As measured, HfN (Fm-3m) has a volume of 11.53 Å³/atom (diffraction). PET-MAD-S 1.6 (machine-learned potential) gives HfN in P63/mmc a V/N of 11.5 Å³ per atom.

PBEsol0 gives Zn2SSe in Cm a theoretical E_gap of 3.41 eV.

PBEsol predicts that O substituting for N in VWCN in R3m (14.3% O) has a mean density of states in a window of roughly ±0.4 eV centred on E_F of 0.516 states/eV per atom.

PBE+D3(BJ) gives a sheet of Ga2SeS in P-3m1 (1 layer) (remark: doubtful) an ionization potential of 6.21 eV.

In experiments on NiS (P63/mmc), the volume is 13.71 Å³/atom (300 K, diffraction). PBEsol gives α-NiS in P6_3/mmc a V/N of 12.8 Å³ per atom.

HSE06 gives the (11-20) surface of ZrSiC2 in P63mc (8.3 Å film) a conduction band minimum below the vacuum level of 2.38 eV.

PBEsol predicts that the (010) surface plane of orthorhombic FeB4 (13.2 Å slab) has a γ_surf of 3.79 J/m^2.

PBE predicts that InGa3Al2P6 in P3m1 has a ΔE_f of -0.43 eV/atom.

PBE+D3(BJ) predicts that an isolated sheet of MoSSe in P6_3mc (3 layers thick) (remark: doubtful) has an ionization potential of 3.84 eV.

PBE gives an isolated sheet of Ti2Mo2TeSe7 an average nearest-neighbor distance of 2.559 Å, a thickness between the outermost atoms of 3.584 Å, an a-axis length of 6.766 Å, a b lattice parameter of 11.99 Å, a mean Se–neighbor distance (3 nearest neighbors) of 2.562 Å and a mean Te–neighbor distance (3 nearest neighbors) of 2.792 Å.

PBE gives PdPtSbBi in P3m1 an a-axis length of 4.273 Å and a c lattice constant of 5.664 Å.

Experiment gives PbS (Fm-3m) an electron affinity of 4.6 eV (300 K). HSE06 gives the (110) surface plane of galena (PbS) (8.5 Å slab) a conduction band minimum below the vacuum level of 3.02 eV.

PET-OMAD-S (machine-learned potential) gives ordered Ta0.5Nb0.5N in P-6m2 a V/N of 10.7 Å³ per atom.

Experimentally, bulk SiO2 (P42/mnm) has an optical gap of 8.75 eV (single crystal, 290 K, optical absorption threshold). PBE0@PBE gives the (110) surface plane of beta-cristobalite SiO2 in I-42d (8.8 Å slab) a theoretical lowest direct bandgap of 6.445 eV.

SevenNet-l3i5+D3(BJ) (machine-learned potential) predicts that an isolated sheet of Zn2PBr in P3m1 (2 layers thick) has a cleavage energy E_cl of 0.30 J/m^2.

PBE predicts that TiNbGe2Si2 in C2 has a ΔE_f of -0.42 eV/atom.

r2SCAN predicts that the (11-20) surface of ScAl3N4 in P3m1 (8.0 Å film) has an ionization potential of 5.08 eV.

PBEsol gives Y substituting for Ca (site 2 of 2) in BaSrCa2Sn2 in Pmn21 (1 in 8) a substitutional energy of 0.39 eV.

PBEsol predicts that rock-salt TiC in Fm-3m has a mean density of states in a window of roughly ±0.4 eV centred on E_F of 0.155 states/eV per atom.

PBE predicts that the (0001) surface of Au2Cu in P-3m1 (6.7 Å film) has an average nearest-neighbor distance of 2.686 Å, a vertical distance between the film's topmost and bottommost nuclei of 4.191 Å and a minimum atomic pair distance r_min of 2.686 Å.

PBE predicts that Si2CGe in P-4m2 has a mean density of states in a window of roughly ±0.4 eV centred on E_F of 0.148 states/eV per atom.

LDA gives the (11-20) surface plane of PbCdSeTe in R3m (8.7 Å slab) (remark: doubtful: it includes the strain energy of another functional's geometry) a γ_surf of 0.35 J/m^2.

optB88-vdW gives an isolated sheet of HfZrPtS6 an ionization potential of 6.57 eV.

PBE predicts that Zn3CdS3Se in Amm2 has a harmonic average of the effective mass of holes over crystal directions of 0.336 mₑ, a Hill-averaged shear modulus G_H of 25.83 GPa, an E_VRH of 67.80 GPa, a highest Γ-point phonon frequency of the simulation cell of 295.6 cm⁻¹, a ΔE_mix vs. Amm2 Zn4S3Se and Amm2 Cd4S3Se of 32.55 meV atom⁻¹ and an isotropic Poisson ratio (VRH) of 0.313.